First-principles data

| formula | symmetry | system | lab value | method | remark | result |
|---|---|---|---|---|---|---|
| In₅Bi₃ | #140 | - | band gap = 0 eV (a metal, no gap) | r2SCAN+rVV10 | - | theoretical band gap 0.0 eV |
| NiRhTeO₆ | #102 | - | - | r²SCAN | - | formation energy -1.1 eV/atom |
| Li2TeO4 | P21/c | - | - | r2SCAN+rVV10 | - | formation energy -1.7 eV/atom |
| Ag₂BeGeS₄ | #82 | - | - | r2SCAN+rVV10 | - | lattice thermal conductivity along a at 300 K by the Boltzmann equation in r2SCAN 1.14 W/(m K); lattice thermal conductivity along b at 300 K by the Boltzmann equation in r2SCAN 1.14 W/(m K); lattice thermal conductivity along c at 300 K by the Boltzmann equation in r2SCAN 0.87 W/(m K); free path beyond which half of the heat is carried at 300 K by the Boltzmann equation in r2SCAN 7.1 nm; mean lattice thermal conductivity with one isotope of each element at 300 K by the Boltzmann equation in r2SCAN 1.06 W/(m K); share of the heat-carrying phonons' scattering that is by four-phonon collisions at 300 K by the Boltzmann equation in r2SCAN 33.3 % |
| Sm₃CuGeS₇ | #173 | - | band gap = 2.29 eV (hexagonal, approximate) | an optimally tuned hybrid | 4f levels left out | theoretical band gap 3.0 eV |
| Cs₃IO₅ | #129 | - | - | r2SCANh | - | formation energy -1.2 eV/atom |
| HgGaSbTe | R3m | (11-20) surface | - | r2SCAN+rVV10 | - | ionization energy 4.9 eV |
| Ga₂GeTe | #122 | - | - | r2SCAN+rVV10 | - | density 5.38 g/cm³; energy above competing phases -15 meV/atom; cohesive energy 3.37 eV/atom |
| ordered Mg₀.₅Cd₀.₅SiAs₂ | #82 | - | - | HSE06 | - | theoretical band gap 1.9 eV |
| Cu₂BeSiS₄ | #121 | temperature: 600, carriers: electrons, doping: 19 | - | r2SCAN's bands with HSE06's correction to the gap (with spin-orbit coupling) | - | theoretical band gap with spin-orbit coupling 2.70 eV |
| BaGa₂As₂ | #10 | - | - | HSE06 | - | theoretical least direct gap 0.50 eV |
| cristobalite-type BAsO4 | I-4 | - | - | MPB, on r2SCAN with the gap of HSE06 | - | least pitch of two waveguides at 450 nm 1457 nm |
| PbLa2Se4 | I-42d | (100) surface | - | r2SCAN+rVV10 | - | surface energy 0.6 J/m2 |
| rhombohedral Th₂Fe₇ | - | - | - | phonons alone in PBEsol, with the spins held in order, at 300 K | - | phonon-limited mean free path of electrons at 300 K 2.0 nm; phonon-limited resistivity at 300 K 125.13 μΩ cm |
| BaIn₂Bi | #63 | - | - | LDA | - | formation energy -0.5 eV/atom |
| Mg₄FeRh₅ | #123 | - | - | r²SCAN | - | net magnetic moment 0.5 μB/atom |
| La₃AlO₆ | #36 | - | - | BSE on r2SCAN | - | linear dichroism of the O K edge 0.80 Mb; depth of the O K edge's first peak under the conduction band by the Bethe-Salpeter equation 0.9 eV |
| Al₃BN₄ | #8 | - | - | Meep, on r2SCAN with the gap of HSE06 | - | efficiency of a flat lens's zone at 365 nm 66.3 % |
| K₂AgP | #63 | - | - | r²SCAN | - | lattice thermal conductivity along a at 300 K by the Boltzmann equation in r2SCAN 1.57 W/(m K); lattice thermal conductivity along b at 300 K by the Boltzmann equation in r2SCAN 1.46 W/(m K); lattice thermal conductivity along c at 300 K by the Boltzmann equation in r2SCAN 2.04 W/(m K); free path beyond which half of the heat is carried at 300 K by the Boltzmann equation in r2SCAN 10.5 nm; mean lattice thermal conductivity with one isotope of each element at 300 K by the Boltzmann equation in r2SCAN 1.70 W/(m K); share of the heat-carrying phonons' scattering that is by four-phonon collisions at 300 K by the Boltzmann equation in r2SCAN 12.9 % |
| Hf₂ZrSb | #63 | - | - | the Boltzmann equation for a metal (on r2SCAN's electron-phonon coupling, with PBEsol's spin-orbit correction) | - | mean free path of electrons at 300 K in r2SCAN, with any correction for spin-orbit coupling 2.8 nm; phonon-limited resistivity at 300 K 60.60 μΩ cm; resistivity at 300 K of a square wire 8 nm wide in r2SCAN, with any correction for spin-orbit coupling 53.4 μΩ cm; Drude lifetime of the electrons at 300 K in r2SCAN, with any correction for spin-orbit coupling 6.4 fs; ratio of the highest to the lowest resistivity by direction in r2SCAN, with any correction for spin-orbit coupling 2.96; phonon-limited resistivity at 300 K along the best direction in r2SCAN, with any correction for spin-orbit coupling 42.69 μΩ cm |
| In₃AsSe₆ | #2 | - | - | phonons at Γ and the response to a field (r2SCAN+rVV10) | - | static permittivity, as AMSET was given it 16.4; polar phonon's effective energy 20 meV |
| SrTl₇ | #225 | - | - | r²SCAN | - | shear modulus 10 GPa; Young's modulus 28 GPa |
| Hg(OH)F | #19 | - | - | an independent-particle absorption spectrum (r2SCAN, shifted to HSE06's gap) | - | Abbe number 25.4; long-wave birefringence by independent particles 0.122; spread of the onset of absorption between polarisations 0.01 eV; long-wave refractive index by independent particles 1.82; electronic permittivity by independent particles 3.30; theoretical height of the onset of absorption above the band gap 0.65 eV |
| Nb₃Te₄(10-10) surface | #176 | - | - | r2SCAN+rVV10 | - | surface energy 0.7 J/m2 |
| Cu2MgSiSe4 | Pmn21 | - | - | DD-RSH-CAM with spin-orbit coupling | - | theoretical excess of the least direct gap over the band gap by DD-RSH-CAM 0.00 eV |
| Lu3InS6 | Cmc21 | (110) surface | - | r2SCAN+rVV10 | - | surface energy 0.7 J/m2 |
| BiPtTe | #31 | - | - | r2SCAN+rVV10 | - | bulk modulus 97 GPa |
| ScGaO₃ | #33 | - | - | a switching path (energies and Berry phases in r2SCAN+rVV10) | - | ideal switching field 288.1 MV/cm |
| Ti₅TaN₆ | #12 | - | - | r²SCAN | - | spread of the superconducting gap over the Fermi surface in r2SCAN 33 %; coherence length without defects in r2SCAN 26 nm; London penetration depth without defects 35 nm; product of λ and the phonons' mean square energy in r2SCAN 1290 meV²; logarithmic mean energy of the phonons that couple in r2SCAN 27.5 meV |
| ordered Hg₀.₅Zn₀.₅Te₀.₇₅S₀.₂₅ | #5 | - | - | r2SCAN's bands fitted to HSE06's (with spin-orbit coupling) | - | band gap of the bands used, in HSE06 with spin-orbit coupling 0.84 eV |
| Sr2Mn2Sb2O | P63/mmc | - | - | r2SCAN+rVV10, with HSE06's ε∞ | - | highest vibration at Γ, with the longitudinal shift 652 cm⁻¹ |
| scheelite-type TlReO₄ | - | - | - | an optimally tuned hybrid (PBE-based) | - | tuned share of exact exchange at short range 56.4 %; spread of the Wannier function that it's tuned on 2.24 Å² |